First-principles data

crystal & space group & case & functional & net magnetic moment [μB per atom] & observed \\
\hline
Gd2Fe12P7 & P-6 & - & PBE+U & 0.70 & - \\
CdNiO2 & P3m1 & - & DFT (PBE) & 0.51 & - \\
CoPdNi & P3m1, no. 156 & (11-20)-plane biaxial strain: -3% & DFT (PBEsol) & 0.93 & - \\
CuCrHfSe₄ & P2/m, no. 10 & uniaxial strain ε = +2% along [001] & SCAN & 0.43 & - \\
CuInF₄ & Cmmm, no. 65 & +5.4% shear deformation between [010] and [100] & DFT (PBE) & 0.03 & - \\
Ca₂TiMnO₆ & Fm-3m, no. 225 & lattice fixed to that of Sr₂TiMnO₆ & r2SCAN meta-GGA & 0.30 & - \\
MnS & R-3m, no. 166 & uniaxial strain ε = +1.6% along [0001] & DFT (PBE) & 0.00 & - \\
ilmenite-type MnSnO₃ & - & (0001) plane strained biaxially by +3%, remaining dimensions unchanged & LDA+U & 0.00 & - \\
VS₂ & Pa-3, no. 205 & - & DFT (PBE) & 1.00 & - \\
Sr3Nb2CrO9 & P-3m1 & - & PBE+U & 0.13 & - \\
Na₂NiBiF₇ & Ima2, no. 46 & - & PBE+U & 0.00 & - \\
Co2Si & Pnma & spins ferromagnetic & DFT (PBE) & 0.19 & - \\
CaHfFe4 & F-43m & - & DFT (PBE) & 0.92 & - \\
Sr₃MnPtO₆ & R-3c, no. 167 & - & PBE+U & 0.00 & - \\
Cs₂CrCl₄ & I4/mmm, no. 139 & - & DFT (PBEsol) & 0.57 & - \\
ordered Mn₂Ga₀.₅Al₀.₅B₂ & Cmmm, no. 65 & (010)-plane biaxial strain: +1% & DFT (PBEsol) & 0.15 & - \\
stannite Cu2MnSnS4 & I-42m & - & DFT (PBEsol) & 0.60 & saturation moment per atom 0.5875 μB (in a saturating field, 1.4 K, vibrating-sample magnetometry) \\
BiVAs₂Cl₂ & Pm, no. 6 & lattice fixed to that of LuVAs₂Cl₂ & r2SCAN+rVV10 & 0.34 & - \\
FeSb & P6₃/mmc, no. 194 & ferromagnetic (10-10) planes stacked antiferromagnetically & LAK & 0.00 & - \\
Hf3VS8 & P-3m1 & +2% biaxial strain in the (0001) plane & HSE03 & 0.08 & - \\
Ni₂Mn₅VO₁₂ & C2/m, no. 12 & - & PBE+U & 1.20 & - \\
RuFe & Cmmm & - & DFT-LDA & 1.52 & - \\
Co2Cu & P4/mmm & on the lattice of Ga2Cu & DFT (PBE) & 1.31 & - \\
LuVAg & Fmm2, no. 42 & - & DFT (PBEsol) & 0.00 & - \\